First-principles data

InGa3P3As (P3m1) by PBEsol0 → computed min. direct gap 2.102 eV
Cd2TiSnO6 (R3), +1.6% biaxial strain in the (0001) plane, other dimensions held by GGA-PBEsol → computed min. direct gap 2.149 eV
AlInSb2 (R3m, no. 160), [0001] axis strained uniaxially by -3% by GW (G₀W₀@PBE) → computed min. direct gap 0.812 eV
Ga2In4Se5S, two-dimensional crystal, isotropic in-plane strain of -1.5% by GGA-PBEsol → computed min. direct gap 2.030 eV
RbLaAsCl (R3m), on the lattice of CsLaAsCl by PBE0@PBE → computed min. direct gap 3.417 eV
ZnMgO2 (P3m1, no. 156), at p = 2.5 GPa by PBE+D3(BJ) → computed min. direct gap 1.544 eV; vs observed: ZnMgO2 (alloy, P63mc): band gap 4.5 eV (film)
CdGa2O4 (cadmium gallium oxide) (R3m, no. 160), [1-100], [0001] shear strain component = +4.5% by HSE06@PBE → computed min. direct gap 3.117 eV; vs observed: unstrained CdGa2O4 (Fd-3m): band gap 3.5 eV (powder, diffuse reflectance)
brucite (MgH2O2) by HSE → computed min. direct gap 6.393 eV
AlInP2 (P-4m2, no. 115), +2% isotropic strain within the (001) plane by HSE06@PBE (remark: doubtful: the k-mesh, or the interpolation on it, may be too coarse) → computed min. direct gap 2.085 eV; vs observed: Al0.5In0.5P (alloy, F-43m): smallest direct gap 2.61 eV (film, 6e+17 carriers per cm³, p-type cladding layer in laser structure, photoreflectance)
LiGaS2 (lithium gallium sulfide) (P3m1, no. 156) by HSE03 → computed min. direct gap 1.492 eV; vs observed: LiGaS2 (Pna21): band gap 4.15 eV
GaIn3Te4 (I422, no. 97), +1.5% isotropic strain within the (110) plane by HSEsol → computed min. direct gap 0.619 eV
zincblende magnesium telluride by HSE06@PBE → computed min. direct gap 3.241 eV; vs observed: band gap 3.5 eV (quoted in the Experimental column of Table 1)